DFT results

Task: estimate the PBE+D3(BJ) result for ordered ZnS₀.₅Se₀.₅ [P3m1].
Answer: volume per atom 21.0 Å^3/atom

Task: estimate the DFT-PBEsol result for CaCr₂PAs [I4mm].
Answer: volume per atom 16.0 Å^3/atom

Q: What does DFT-PBE give for WHfO₄ [Cmmm]?
A: The volume per atom is 12.2 Å^3/atom.

Task: estimate the DFT-r2SCAN result for Fe₃RhN [Pm-3m].
Answer: volume per atom 11.3 Å^3/atom

Q: What does MACE-MPA-0 (machine-learned potential) give for GaCrP [P-62m] (+0.8% uniaxial strain along [1-100])?
A: The volume per atom is 13.5 Å^3/atom.

Q: What does SevenNet-0 (machine-learned potential) give for HfVO4 [Cmmm]?
A: The volume per atom is 11.5 Å^3/atom.

Task: estimate the DFT-PBE result for KSrCO₃F [P-6m2] (+1% biaxial strain in the (11-20) plane).
Answer: volume per atom 17.0 Å^3/atom
In the lab, unstrained KSrCO3F (P-6m2) shows a volume of 16.07 Å³/atom (293 K, diffraction).

Q: What does DFT-PBEsol give for W₂MoO₉ [Cmmm]?
A: The volume per atom is 14.9 Å^3/atom.

Task: estimate the MACE-MPA-0 (machine-learned potential) result for K6ZnS4 [P63mc].
Answer: volume per atom 29.5 Å^3/atom

Q: What does DFT-PBE give for In₃Ga₃P₅As [P3m1]?
A: The volume per atom is 24.1 Å^3/atom.

Task: estimate the DFT-PBEsol result for Ba2RuNbO6 [Pmmm].
Answer: volume per atom 13.1 Å^3/atom

Task: estimate the DFT-PBEsol result for aluminium niobate [Imm2] (+2% biaxial strain in the (001) plane).
Answer: volume per atom 16.9 Å^3/atom

Task: estimate the DFT-PBE result for Cr2Ni6P3 [Pmmn].
Answer: volume per atom 11.3 Å^3/atom

Task: estimate the DFT-PBE result for lanthanum zirconate pyrochlore (+1.5% uniaxial strain along [001]).
Answer: volume per atom 14.7 Å^3/atom
In experiments on unstrained La2Zr2O7 (Fd-3m), the volume is 14.35 Å³/atom (diffraction).

Q: What does MACE-MPA-0 (machine-learned potential) give for ScSn₃As₄ [Pm-3m]?
A: The volume per atom is 23.4 Å^3/atom.

Task: estimate the MACE-MPA-0 (machine-learned potential) result for ZrWGa₆ [C2/m] (+1% biaxial strain in the (010) plane).
Answer: volume per atom 16.3 Å^3/atom